Simulation summary

## Cl₆K₂Mn (space group Fm3̄m)
r²SCAN results
atomic volume: 25.3 A^3/atom
lab value: volume 24.92 Å³/atom (diffraction)